Formula  Space group  Case  measured  Theory  Remark  Result
In2Ga2AlP2As3  No. 8  -  -  PET-OMAD-S (machine-learned potential)  -  formation energy from the elements -0.30 eV/atom
tin sulfide SnS2  -  point defect S(Sn) (q = 0) in a sheet, 36-atom host supercell  -  AM05  -  valence band maximum below the vacuum level 6.58 eV
TaV intermetallic  No. 65  (100) slab, thickness t = 6.4 Å  -  DFT (PBEsol)  -  near-Fermi-level density of states (DOS, window half-width ≈ 0.2 eV) 1.648 states/eV per atom
cubic BAs  F-43m  neutral B vacancy, 54-atom cell  -  DFT (PBE)  -  mean outward relaxation of the nearest neighbours around the defect -0.026 Å; max. displacement of host atoms 0.026 Å
GeSi7  No. 215  point defect Si(i) (q = 0), 32-atom host supercell  -  GFN1-xTB (tight binding)  -  calculated widest band gap in the vicinity of the Fermi level 0.341 eV; calculated HOMO-LUMO gap 0.000 eV
iron cobalt telluride FeCoTe2  No. 44  -  -  DFT (PBEsol)  -  near-Fermi-level density of states (DOS, window half-width ≈ 0.2 eV) 0.894 states/eV per atom; spin polarization around the Fermi energy -8.07 %; largest local magnetic moment (spin contribution) 1.615 μB
Ge2BiSb3Te8  P1  neutral Cu interstitial, 28-atom cell, from the pure elements  -  AM05  doubtful: it includes the strain energy of another functional's geometry  E_f 0.46 eV
vacancy-ordered double perovskite Cs2SnI6  -  -  volume = 43.67 Å³/atom (293 K, diffraction)  DFT-LDA  -  mean atomic volume 40.7 Å³ per atom
gallium oxide Ga2O3  -  thin film exposing the (100) face, approximately 12 Å thick  -  HSE06@PBE  -  electron affinity 4.13 eV
Hf2MoWFe8 intermetallic  No. 156  -  -  r2SCAN meta-GGA  doubtful: it includes the strain energy of another functional's geometry  formation energy from the elements 0.09 eV/atom
zirconium titanium niobium nitride ZrTiNbN3  No. 44  (010) slab, thickness t = 6.6 Å  -  DFT (PBEsol)  -  surface formation energy 1.51 J m-2
HfZrCN(11-20)  No. 156  thickness t = 6.4 Å  -  DFT (PBEsol)  -  average distance from each atom to its closest neighbor 2.134 Å; separation of the film's two opposite outermost atomic planes 4.776 Å; min. internuclear distance 2.075 Å
YTiSi  P4/nmm  -  -  LAK  -  near-Fermi-level density of states (DOS, window half-width ≈ 0.4 eV) 0.896 states/eV per atom
SnGeSi6O16  C2  neutral O vacancy (site 3 of 8), 24-atom cell, from the pure elements  -  r2SCAN meta-GGA  -  E_f 4.06 eV
GeTe  No. 72  two-dimensional crystal, 1 layer thick  -  rev-vdW-DF2  -  valence band maximum below the vacuum level 4.87 eV
Cs3HF2(001)  No. 71  thickness t = 19.2 Å  -  SCAN  -  electron affinity 0.30 eV
SnGeSeTe  No. 6  two-dimensional crystal, 2L  -  HSE06@PBE  doubtful  valence band maximum below the vacuum level 4.97 eV
zinc telluride ZnTe  No. 119  (001) biaxial strain, ε∥ = +1.2%  -  DFT (PBE)  -  length of lattice vector a 4.423 Å; lattice constant c 6.064 Å
CuTlSe2  I-42d  (110) surface, 6.2 Å film  -  DFT (PBEsol)  -  electron affinity 4.74 eV
GaAl2As2P  Cm  (010) surface, 6.0 Å film  -  DFT (PBE)  -  average distance from each atom to its closest neighbor 2.402 Å; separation of the film's two opposite outermost atomic planes 4.527 Å; min. internuclear distance 2.341 Å
Li2BaCaH6  Fm-3m  -  -  DFT-LDA  doubtful: the cell and its end members may not have kept one structure  excess enthalpy over a mechanical mixture of Pm-3m LiBaH3 and Pm-3m LiCaH3 25.57 meV/atom
MgIn2S4  I41/amd  -  -  HSE06@PBE  -  calculated widest band gap in the vicinity of the Fermi level 2.699 eV; calculated HOMO-LUMO gap 2.699 eV
Bi2O2Se  I4/mmm  -  -  PBE0@PBE  -  calculated minimum direct band gap 2.871 eV
FeCoNi intermetallic  No. 107  (100) slab, thickness t = 4.9 Å  -  DFT-LDA  -  magnetic moment 1.69 Bohr magnetons per atom